Simulation summary

[r2SCAN] ScCo2 (Fd-3m), non-spin-polarized: formation energy = -0.13 eV/atom [experiment: ScCo2 (Fd-3m): formation enthalpy = -97.49 kJ/mol (powder, direct synthesis calorimetry)]
[r2SCAN+U] SrY2NiO5 (Immm): net magnetic moment μ = 0.00 μ_B/atom
[r2SCAN] Fe2Pt (I4/mmm): site magnetic moment (max.) = 3.06 μB, magnetisation μ0M = 1.89 T, Fermi-level spin polarization magnitude = 73 %, energy of the lowest non-ferromagnetic order relative to the ferromagnetic state = 14 meV per magnetic atom
[r2SCAN+rVV10] Lu4O5 (C2/m): net magnetic moment μ = 0.00 μ_B/atom